monoclinic Ni3Pd4 (111) surface (space group No. 12); DFT-r2SCAN; surface energy per unit area 1.77 J/m²
AlC2Zr3 MAX phase; r2SCAN, harmonic; lowest Γ-point optical phonon frequency (r2SCAN, negative if imaginary) 55 cm⁻¹; highest zone-centre mode frequency from r²SCAN, neglecting LO–TO splitting 595 cm⁻¹; DFT (r2SCAN) frequency of the lowest-lying period-doubling lattice mode (imaginary taken as negative) 35 cm⁻¹; r2SCAN most negative phonon frequency (0 if no imaginary modes) 0 cm⁻¹; phonon cutoff frequency from r2SCAN 627 cm⁻¹; average phonon frequency (r2SCAN) 313 cm⁻¹
tetragonal CaGe2Pd2 (105) surface (space group No. 139); DFT-r2SCAN; surface energy per unit area 1.00 J/m²
cubic ordered GaSb0.875As0.125 (space group No. 216); r2SCAN+rVV10; magnetization M 0.00 μB per atom
Sr2Sn (space group Pnma); DFT-HSE06; computed electronic band gap 0.59 eV
cubic Bi12LaNi4 (310) surface (space group No. 204), spin-unpolarized; r2SCAN+rVV10; surface energy per unit area 0.65 J/m²
monoclinic MnPt7Rh16 (010) surface (space group No. 8); DFT-r2SCAN; surface energy per unit area 2.44 J/m²
cubic Sb3Sc4 (space group No. 220); DFT-r2SCAN; magnetization M 0.42 μB per atom
orthorhombic B6Pd12Sc (space group No. 36); DFT-r2SCAN; enthalpy of formation -0.26 eV atom⁻¹
monoclinic AlCrO8W2 (space group No. 13); r2SCAN+U; maximum magnetic moment on an individual atom 2.44 Bohr magnetons; saturation magnetisation μ_0M_s 0.00 T; energy change from FM to the most stable non-FM ordering -21 meV per magnetic atom
Ti2GeSi3 (space group C2221); DFT-PBEsol; magnetization M 0.00 μB per atom
tetragonal ordered Hg0.2Cd0.8Te (space group No. 82); DFT-r2SCAN; D_calc 6.07 g/cm³; formation energy ΔEcp relative to the most competing phases 3 meV per atom; energy of cohesion 2.10 eV atom⁻¹
rhombohedral Al2Te6Zn3 (space group No. 146); DD-r2SCANH with spin-orbit coupling; computed electronic band gap 2.55 eV
Zr5Sn3Si (space group P63/mcm), (10-10) surface; DFT-r2SCAN; r2SCAN-calculated energy of nondissociative adsorption of H2 -0.30 eV
monoclinic Ag3CsSe2 (space group No. 12); DFT-r2SCAN; magnetization M 0.00 μB per atom
orthorhombic AgCs2S4V (space group No. 70); DFT-r2SCAN; volume 31.6 Å³ per atom [expt.: volume = 30.87 Å³/atom (diffraction)]
hexagonal BFeNb (11-21) surface (space group No. 189); DFT-r2SCAN; surface energy per unit area 3.06 J/m²
monoclinic CoGe2Hf2 (20-1) surface (space group No. 12); the study of adsorption in HSE06+D4 (starting from r2SCAN's structures); O adsorption energy (HSE06+D4) -1.82 eV
hexagonal BaPdZn (space group No. 194); DFT (LDA); enthalpy of formation -0.49 eV atom⁻¹
monoclinic Gd2O5Zr (310) surface (space group No. 15); DFT-r2SCAN; surface energy per unit area 0.82 J/m²
cubic MnTa (space group No. 221); the RPA on formation and cohesion (on r2SCAN's orbitals); RPA cohesive energy 5.49 eV atom⁻¹
orthorhombic CdCs2Se2 (space group No. 72); G₀W₀@r2SCAN; one-shot GW band gap 3.60 eV
MgZn3O4 (space group Pm-3m); DD-RSH-CAM with spin-orbit coupling; computed excess of the smallest direct bandgap over the fundamental bandgap at the DD-RSH-CAM level 0.93 eV
orthorhombic Nb3Ni12Ti (041) surface (space group No. 25), spin-unpolarized; DFT-r2SCAN; surface energy per unit area 2.55 J/m²